Computed values

[DFT (PBE)] LiLaGe (#186): net magnetization = 0.0 μB/atom
[DFT (PBE)] GdTiSi2 (#31): net magnetization = 0.0 μB/atom
[HSE06 hybrid DFT] Cs2SnTeS2 (#12): calculated bandgap energy = 2.8 eV
[r2SCAN+rVV10] RbMgAs (P4/nmm): net magnetization = 0.0 μB/atom
[r2SCAN meta-GGA] TmMg5In3 (#38): volume = 23 Å3/atom
[r2SCAN+rVV10] LiVF3 (#155): density = 3.65 g/cc, ΔE vs. competing phases = 32 meV per atom, cohesive energy of the solid = 4.92 eV/atom
[r2SCAN meta-GGA] RbBaLaWO6 (#216): E_form = -2.9 eV/atom
[r2SCAN meta-GGA] Rb2DyCuSe3 (#194): E_form = -1.5 eV/atom
[r2SCAN+U] Cs3Cr2Cl7F2 (#8): volume = 28 Å3/atom
[HSE06 hybrid DFT] Cs2Ni2As2O3(AsO4)2 (#1): net magnetization = 0.0 μB/atom
[r2SCAN+rVV10] thallium monosulfide (#64): volume = 29 Å3/atom [measured: TlS (I4/mcm): volume = 25.76 Å³/atom (diffraction)]
[DFT (PBE)] PrBe2Si2 (#139): density = 4.52 g/cc, ΔE vs. competing phases = 48 meV per atom, density of states at the Fermi energy = 0.38 per eV per atom
[DD-r2SCANH with spin-orbit coupling] Li2ZnSiS4 (Pc): excess of the smallest direct bandgap over the fundamental bandgap at the DD-r2SCANH level = 0.00 eV
[r2SCAN meta-GGA] Mn3Al (#225): volume = 15 Å3/atom
[r2SCAN meta-GGA] Li2NiCoO4 (#74) (remark: the magnetic order is undecided): largest atom-resolved magnetic moment = 0.93 Bohr magnetons, magnetisation μ0M = 0.18 T, magnitude of the spin polarization at the Fermi level = 100 %, E(lowest non-FM order) − E(FM) = 2.4 meV per magnetic atom
[DFT (PBE)] NbGa5 (I4/mmm): bulk elastic modulus = 95 GPa
[r2SCAN meta-GGA] Cs2ScGaF6 (#6): density = 3.97 g/cc
[r2SCAN+rVV10] barium monoferrite (#5): net magnetization = 0.0 μB/atom
[PBEsol+DMFT at 600 K, paramagnetic] MnVSe2 (#123), double counting: following, kelvin: 600: paramagnetic bandgap Eg calculated with DMFT = 0.2 eV, DMFT long-time local moment along one axis in the paramagnetic state, maximum over sites = 4.8 Bohr magnetons, highest DMFT-calculated instantaneous local moment along the quantization axis = 4.80 Bohr magnetons
[r2SCAN meta-GGA] cubic double perovskite Ba2FeReO6: volume = 13 Å3/atom
[r2SCAN meta-GGA] Yb3AsN (#221): net magnetization = 0.0 μB/atom
[a fit to the RPA's screening (on r2SCAN's bands)] CsZn4P3 (#166): inverse range of the dielectric screening = 1.24 Å⁻¹
[PBE+U] MnCl2 (I-42d): volume = 34 Å3/atom
[DFT (PBE)] ScFe (Pm-3m): net magnetization = 0.4 μB/atom